Simulation summary

ReNiPt4Ga2 (R-3m) by GGA-PBEsol → density 16.84 g/cm³, mean distance to the nearest neighbour 2.559 Å, lattice constant a 4.271 Å, lattice constant c 21.81 Å, mean distance from the Ni site to its 8 nearest neighbours 2.583 Å
Ge3SiO8 (C2/m), -2.4% uniaxial strain along [100] by GW (G0W0@PBE) → theoretical band gap 4.7 eV
α-bismuth oxide, (010) biaxial strain, ε = -3% by CHGNet 0.3.0+D3(BJ) (machine-learned potential) (remark: doubtful: it relaxed to a cell whose proportions differ from the given one's by over 8%) → energy relative to the unstrained cell 10.65 meV/atom, mean in-plane stress, positive in tension -3.543 GPa
Ag3SnP7 (P21/m, #11) by GGA-PBEsol → volume 19 Å³/atom; vs observed: volume 19.82 Å³/atom (diffraction)
Al4AsSb3 (I-42m), +1.2% biaxial strain in the (001) plane by GGA-PBEsol → mean electron effective mass 0.17 m_e
Y3AlN4 (R-3m, #166) by r2SCAN meta-GGA → volume 13 Å³/atom
GaTa (Cmmm, #65), -1.5% axial strain in the [010] direction by GGA-PBE → density of states within about 0.2 eV of the Fermi level 0.379 states/eV per atom, mean Fermi velocity 5.681 10⁵ m/s, energy relative to the unstrained cell 1.590 meV/atom, uniaxial stress, positive in tension -1.791 GPa
SnGeSi2O8 (Imm2, #44), (010) biaxial strain, ε = +1% by r2SCAN meta-GGA → mean electron effective mass 0.31 m_e
PbSiO4 (I-4, #82) by GLLB-SC → mean electron effective mass 0.89 m_e
IrRhNiAl3 (P4mm, #99) by PET-OMat-S (machine-learned potential) → formation energy -0.9 eV/atom
ordered W0.5Mo0.5O2 (Cm, #8), at 3 gigapascals by r2SCAN meta-GGA (remark: doubtful) → mean electron effective mass 0.64 m_e
NbW3S8 (P-6m2, #187), uniaxial [0001] strain of +2%, laterally clamped by PBE+D3(BJ) → mean distance to the nearest neighbour 2.423 Å, shortest distance from W to its first shell of neighbours 2.416 Å, longest distance from W to its first shell of neighbours 2.416 Å
BiSbSe3, freestanding sheet by HSE06@PBE → theoretical smallest direct gap 1.486 eV
ordered Zr0.2Ti0.8N (R-3m, #166), (0001) biaxial strain, ε = +0.8% by MACE-MPA-0 (machine-learned potential) → energy relative to the unstrained cell 1.805 meV/atom, mean in-plane stress, positive in tension 3.553 GPa
AuMnSb (I-4m2, #119) by LAK → net magnetic moment 0.0 μB/atom
MgSnN2 (P3m1) by HSEsol → theoretical band gap 0.7 eV; vs observed: MgSnN2 (alloy, Fm-3m): band gap 2.3 eV
ordered Hf0.5Zr0.5O2 (P-4m2, #115), (001) biaxial strain, ε = -3% by PET-OMat-S (machine-learned potential) → energy relative to the unstrained cell 36.92 meV/atom, mean in-plane stress, positive in tension -17.95 GPa
NiCuAl2 (P2/m, #10) by r2SCAN meta-GGA → density of states within about 0.2 eV of the Fermi level 0.339 states/eV per atom, mean Fermi velocity 7.112 10⁵ m/s
ScInMg2Al2O8 (Pm, #6), at 3 gigapascals by r2SCAN meta-GGA → theoretical band gap 3.8 eV
Ni3Cu3Sn2 (Pmm2), +3% biaxial strain in the (100) plane by r2SCAN meta-GGA → lattice constant a 4.154 Å, lattice constant b 5.538 Å, lattice constant c 4.747 Å, density 9.188 g/cm³, mean distance to the nearest neighbour 2.580 Å, shortest distance from Ni to its first shell of neighbours 2.560 Å
HfO2 (C2/m) by r2SCAN meta-GGA → mean distance from the Hf site to its 6 nearest neighbours 2.096 Å
Si5C4Ge (R3m) by PET-MAD-S 1.6 (machine-learned potential) → formation energy 0.0 eV/atom
HfMnSi2 (Pmn21, #31) by PET-OMat-S (machine-learned potential) (remark: without LO-TO splitting) → highest zone-center phonon frequency 426 cm-1
NaNbS2 (P63/mmc), -0.75% biaxial strain in the (0001) plane by PET-MAD-S 1.6 (machine-learned potential) → lowest optical phonon at the zone centre (negative if imaginary) 57.07 cm⁻¹
lead titanate (Amm2, #38), (001) biaxial strain, ε = -2% by MACE-MPA-0 (machine-learned potential) → volume 13 Å³/atom; vs observed: unstrained PbTiO3 (P4mm): volume 12.68 Å³/atom (298 K, diffraction)
Sc2In2AlGaN6 (Pm, #6), (010) biaxial strain, ε = +1% by GGA-PBE → longest distance from Sc to its first shell of neighbours 2.388 Å, strain normal to the (010) plane -0.502 %
ordered GaTe0.5Se0.5 (P3m1, #156), -0.8% axial strain in the [11-20] direction by PBE+D3(BJ) → volume 27 Å³/atom
CdZnW2O8 (P2, #3), at 5 gigapascals by GGA-PBEsol → theoretical smallest direct gap 2.921 eV
ordered Mg0.5Zn0.5O (P3m1, #156), (0001) biaxial strain, ε = +2% by GGA-PBEsol → lattice constant a 3.328 Å, lattice constant c 15.03 Å, density 4.202 g/cm³, mean distance to the nearest neighbour 1.987 Å, shortest distance from O to its first shell of neighbours 1.977 Å, longest distance from O to its first shell of neighbours 2.012 Å
cinnabar-phase mercury selenide by GGA-PBEsol → formation energy -0.1 eV/atom; vs observed: HgSe (F-43m): formation enthalpy -46 kJ/mol (298 K, thermochemical tables)
hexagonal cadmium selenide, +1.5% axial strain in the [11-20] direction by DFT-LDA → energy relative to the unstrained cell 0.774 meV/atom, uniaxial stress, positive in tension 0.660 GPa
L12 Pt3Sn (Pm-3m) by PET-OMat-S (machine-learned potential) → shear modulus (Hill average) 54.97 GPa, Young's modulus (Hill average) 150.7 GPa, elastic constant C11 252.6 GPa, elastic constant C12 165.5 GPa, elastic constant C44 64.24 GPa, Poisson's ratio (Hill average) 0.371